compound	symmetry	case	functional	remark	result	experimental value
cubic Ni2Zn3Ge	Fd-3m	-	r2SCAN meta-GGA	-	shear modulus 55 GPa; Young's modulus 145 GPa	-
monoclinic ScHf5N4	C2/m	interstitial carbon	DFT-LDA	-	binding energy of one added C atom 2.78 eV; volume that one added C atom takes up 1.9 Å³; change of the cell's net moment with one C atom added 0.00 μB	-
smithite (AgAsS2)	-	-	HSE06 hybrid DFT	-	computed band gap 2.29 eV	band gap = 1.95 eV (powder, diffuse reflectance absorption edge)
cubic Sc4C3	I-43d	interstitial nickel	r2SCAN meta-GGA	-	volume that one added Ni atom takes up 19.9 Å³; change of the cell's net moment with one Ni atom added 0.00 μB	-
rhombohedral Hg4CdTeSe4	R3m	-	HSE06 hybrid DFT	-	computed band gap 0.00 eV	-
LiGeTaO5	C2/c	-	HSE06 (on a learned potential's structures, which DFT didn't relax again where its forces were small, with any size correction from that potential's own relaxations, and in HSE06's lattice)	-	migration barrier for interstitial Cu along the easiest path, by HSE06 0.351 eV	-
trigonal CaAg2S2	P-3m1	(10-11) face	r2SCAN meta-GGA	-	surface energy 0.39 J/m2	-
CsSbCl4	P-1	-	vdW-DF3-opt2	-	volume 31.8 Å³/atom	-
tetragonal CaAg2Au	I4/mmm	(105) face	r2SCAN meta-GGA	-	surface energy 0.76 J/m2	-
CaIrGa3	Pm-3m	(110) surface	the study of adsorption in HSE06+D4 (starting from r²SCAN's structures)	on one of two sides that nearly tie	adsorption energy of H by HSE06+D4 -0.69 eV; adsorption energy of H less that of S by HSE06+D4 1.62 eV	-
Zr3InC2 MAX phase	-	face: (0 0 1)	a learned potential, on slabs that it relaxed and DFT didn't	-	mean surface energy of the equilibrium shape, from slabs that a learned potential relaxed and DFT didn't 2.25 J/m²; share of the equilibrium shape on its main form of face, from slabs that a learned potential relaxed and DFT didn't 35 %; flatness of the equilibrium shape, from slabs that a learned potential relaxed and DFT didn't 1.03; elongation of the equilibrium shape, from slabs that a learned potential relaxed and DFT didn't 1; sphericity of the equilibrium shape, from slabs that a learned potential relaxed and DFT didn't 0.92; share of the equilibrium shape on {001}, from slabs that a learned potential relaxed and DFT didn't 24.9 %	-
Hf2Cr2C3	C2/m	(31-1) surface	r²SCAN+rVV10	-	surface energy 2.21 J/m2	-